Computed values

| Compound | Space group | Case | Method | Remark | Average volume per atom [Å³/atom] | expt. |
|---|---|---|---|---|---|---|
| Ag2HgGeSe2Te2 | Fmm2 | +1.5% uniaxial strain along [100] | r²SCAN | - | 29.6 | - |
| HfYB4 | Pmmm | - | GGA-PBEsol | - | 10.7 | - |
| Hf3TiC4 | Cmmm | - | MACE-MPA-0 (machine-learned potential) | - | 12.1 | - |
| Hf₂WAu intermetallic | P4/mmm, No. 123 | - | GGA-PBEsol | - | 18.4 | - |
| ZnCu₂SiO₄ | C2/m, No. 12 | - | vdW-DF | - | 11.2 | - |
| AlF3 | Pm-3m | - | GGA-PBEsol | - | 11.8 | AlF3 (R-3c): volume 10.92 Å³/atom (diffraction) |
| NiZrF₆ (nickel zirconium fluoride) | R3̄, No. 148 | - | GGA-PBEsol | - | 15.5 | - |
| In4Sb3P | Cm | +1% uniaxial strain along [001] | HSE | - | 32.7 | - |
| CdSnBiSb (cadmium tin bismuth antimonide) | Cm, No. 8 | - | PET-OMAD-S (machine-learned potential) | - | 35.9 | - |
| Fr₂Rb₃KH₆ (francium rubidium potassium hydride) | Cm, No. 8 | - | r²SCAN | - | 28.6 | - |
| Zr2PtCuAl4 | Amm2 | - | r²SCAN+SOC | - | 16.6 | - |
| CaCo2Si2 | I4/mmm | - | HSEsol | - | 14.3 | - |
| CuSiTe₃ | R3̄, No. 148 | - | HSE06+D3(BJ) | - | 23.5 | - |
| AlGeP | P3m1 | - | r²SCAN | - | 21.4 | - |
| InGa₃N₄ (indium gallium nitride) | Pmm2, No. 25 | - | SevenNet-0 (machine-learned potential) | - | 12.7 | - |
| rhombohedral AlBiO₃ | R3c, No. 161 | +1.6% isotropic strain within the (112̄0) plane | MACE-MPA-0+D3(BJ) (machine-learned potential) | - | 11.5 | - |
| YPd2In | P63/mmc | at 9 GPa | vdW-DF3-opt1 | - | 18.5 | - |
| ZnSe (zinc selenide) | I4/m, No. 87 | - | GGA-PBEsol | - | 26.6 | ZnSe (F-43m): volume 22.55 Å³/atom (diffraction) |
| Ge₂CN₄ | Aea2, No. 41 | - | PET-OMAD-S (machine-learned potential) | - | 14.8 | - |
| B₄Se₄ClF₃ | Amm2, No. 38 | - | r²SCAN+D4 | - | 22.1 | - |
| Hg₂Cd₂Se₂STe | Pm, No. 6 | - | LDA | - | 28.4 | - |
| Hg₂Tl₂RbCsS₄ | P2, No. 3 | - | r²SCAN+rVV10 | doubtful: it relaxed to a cell whose proportions differ from the given one's by over 8% | 32.3 | - |
| Ca4Mg2Te5S | C2/m | - | r²SCAN | - | 29.0 | - |
| NaYS₂ (sodium yttrium sulfide) | R3̄m, No. 166 | - | SCAN | - | 22.4 | volume 22.49 Å³/atom (302 K, diffraction) |
| SrN₂ (strontium nitride) | C2/c, No. 15 | - | GGA-PBEsol | - | 14.8 | - |
| Sc₂La₂Si₂N | I4/mmm, No. 139 | - | PET-MAD-S 1.6 (machine-learned potential) | - | 21.7 | - |
| Al₂Ga₂BSb₅ | R3m, No. 160 | - | HSE | - | 26.9 | - |
| Ga₉NAs₈ | P31m, No. 157 | +1.6% isotropic strain within the (101̄0) plane | GGA-PBEsol | - | 21.6 | - |
| LiBaSb (lithium barium antimonide) | P6₃/mmc, No. 194 | - | r²SCAN | - | 32.1 | volume 31.22 Å³/atom (293 K, diffraction) |
| Ba₄N₂HI | R3̄m, No. 166 | - | AM05 | - | 27.5 | - |
| ZrNiAuAl | P-3m1 | - | r²SCAN+rVV10 | - | 16.4 | - |
| Ti2Pd2GeSi | R3m | - | GGA-PBEsol | - | 16.7 | - |